| crystal | space group | method | calculated energy band gap [eV] | measured |
|---|---|---|---|---|
| Mg2Si | Fm-3m, #225 | DD-r2SCANH | 0.70 | band gap 0.77 eV (cubic) |
| Sn2P2Se6 | R-3, #148 | DD-RSH-CAM with spin-orbit coupling | 1.52 | Sn2P2Se6 (Pc): band gap 2.0 eV (77 K) |